trigonal CMo2 [P-3m1], biaxially strained by +0.75% in the (10-10) plane / mBEEF / density of states N(E) averaged over approximately E_F ± 0.2 eV: 0.461 states/eV per atom / Fermi-surface average of v_F: 6.529 10⁵ m/s / strain energy per atom: 2.292 meV per atom / mean biaxial stress (tension positive): 4.161 GPa
tetragonal Mg2ScSn [P4/mmm], at a pressure of 6 GPa / HISS / density of states N(E) averaged over approximately E_F ± 0.2 eV: 0.267 states/eV per atom / Fermi-surface average of v_F: 8.575 10⁵ m/s
trigonal HfTaNb [P3m1] / PET-OMat-S (machine-learned potential) / shear modulus (VRH average): 41.11 GPa / VRH-averaged elastic modulus E: 112.3 GPa / elastic constant C11: 199.1 GPa / elastic constant C12: 132.7 GPa / elastic constant C13: 98.47 GPa / elastic constant C33: 204.6 GPa
tetragonal VPd2Pt [P4/mmm], biaxially strained by -2.4% in the (100) plane / HSE06 (remark: doubtful: the cells may be in different spin or electronic states, so their differences needn't come from the stated change; without LO-TO splitting) / maximum zone-center phonon frequency (no LO-TO splitting): 228 cm-1
rhombohedral SnCd3S2Se2 [R3m] / PET-MAD-S 1.6 (machine-learned potential) (remark: without LO-TO splitting) / maximum zone-center phonon frequency (no LO-TO splitting): 249 cm-1
orthorhombic SrAg2GaZn [Imm2] / HSE06 / formation energy per atom: -0.23 eV per atom
LaAg2Al2 [I4/mmm], +2% uniaxial strain along [110] / LDA / volume: 20.5 A^3/atom
monoclinic LaAlTe2 [Pm], uniaxially strained by -2.4% along [001] / HSE06 (remark: without LO-TO splitting) / maximum zone-center phonon frequency (no LO-TO splitting): 295 cm-1
In2Si2O7 [C2/m] / r²SCAN-L / formation energy per atom: -2.40 eV per atom
rhombohedral cadmium sulfide [R3m], biaxially strained by +1.5% in the (0001) plane / DD-RSH-CAM / calculated bandgap: 2.59 eV [measured: unstrained CdS (phase not stated): band gap 2.42 eV (direct, bulk)]
TiHfAu [P4/nmm] / SevenNet-0 (machine-learned potential) (remark: doubtful: it relaxed to a cell whose proportions differ from the given one's by over 8%) / shear modulus (VRH average): 7.75 GPa / VRH-averaged elastic modulus E: 22.80 GPa / elastic constant C11: 129.9 GPa / elastic constant C12: 129.4 GPa / elastic constant C13: 123.5 GPa / elastic constant C33: 155.8 GPa
MgHgS2 [P3m1] / HISS / calculated bandgap: 1.92 eV
tetragonal Hf2MoCu [P4/mmm] / PET-MAD-S 1.6 (machine-learned potential) / volume: 17.6 A^3/atom
monoclinic HfZrPtSe3STe2 [Cm] / HSE03 / calculated bandgap: 0.57 eV
TiNiIn5 [P4/mmm] / AM05 / density of states N(E) averaged over approximately E_F ± 0.2 eV: 0.650 states/eV per atom
orthorhombic palladium diantimonide [Pnnm], uniaxially strained by -2.4% along [010] / SCAN / density of states N(E) averaged over approximately E_F ± 0.2 eV: 0.338 states/eV per atom / strain energy per atom: 6.392 meV per atom / σ (uniaxial, tension positive): -3.749 GPa
rhombohedral Pt6SnPb5 [R32], biaxially strained by -2.25% in the (0001) plane, cell otherwise fixed / rev-vdW-DF2 / density of states N(E) averaged over approximately E_F ± 0.4 eV: 0.457 states/eV per atom / strain energy per atom: 15.28 meV per atom / mean biaxial stress (tension positive): -5.185 GPa
ZnCd2Se3 [P3m1] / r²SCAN+D3(BJ) / calculated bandgap: 1.08 eV [measured: ZnCd2Se3 (alloy, P63mc): band gap 1.99 eV (295 K, photoluminescence)]
tetragonal Ta2Nb2Co [I4/mmm] / r2SCAN / volume: 16.3 A^3/atom
monoclinic LaHTeS [Pm] / rev-vdW-DF2 / volume: 26.2 A^3/atom
Be2Zn3CdSe2Te4 [C2], -2% uniaxial strain along [100] / PBEsol0 / calculated bandgap: 2.62 eV
ringwoodite (magnesium orthosilicate), uniaxially strained by +1.5% along [111] / GAM / calculated bandgap: 4.78 eV [measured: unstrained Mg2SiO4 (forsterite, Pnma): band gap 7.8 eV]
trigonal HfPt2Se5Te [P3m1], biaxially strained by -2.4% in the (0001) plane, cell otherwise fixed / HISS / calculated bandgap: 0.34 eV
rhombohedral Nb2Mo3 [R-3m] / r2SCAN (remark: without LO-TO splitting) / maximum zone-center phonon frequency (no LO-TO splitting): 245 cm-1
trigonal Co2Sn3 [P-3m1], at the lattice parameters of Co2In3 / HISS / calculated bandgap: 0.00 eV
tetragonal Sc2TiGaC [P4/mmm] / r2SCAN / formation energy per atom: -0.77 eV per atom
tetragonal TaMo2 [P4/mmm] / r2SCAN / ρ_ph(300 K) in the ab plane: 4.516 μΩ·cm / phonon resistivity ρ_ph parallel to c at T = 300 K: 5.222 μΩ·cm / electron-phonon coupling parameter: 0.238 / 300 K electron mean free path: 19.63 nm
FeNiCu2 [I-4m2] / MACE-MPA-0 (machine-learned potential) (remark: without LO-TO splitting) / maximum zone-center phonon frequency (no LO-TO splitting): 242 cm-1
CaLaCoGa [F-43m] / PET-OMat-S (machine-learned potential) (remark: not the ground state) / volume: 23.9 A^3/atom
orthorhombic Y4BiAsO4 [Cmmm] / TM (remark: doubtful: the cell and its end members may not have kept one structure) / ΔE_mix vs. I4/mmm Y2BiO2 and I4/mmm Y2AsO2: 12.27 meV per atom
A15 trichromium silicide, biaxially strained by -3.6% in the (110) plane / HSE06 (remark: without LO-TO splitting) / maximum zone-center phonon frequency (no LO-TO splitting): 503 cm-1
trigonal GeSiC [P3m1], at a pressure of 6 GPa / r²SCAN+SOC / volume: 13.4 A^3/atom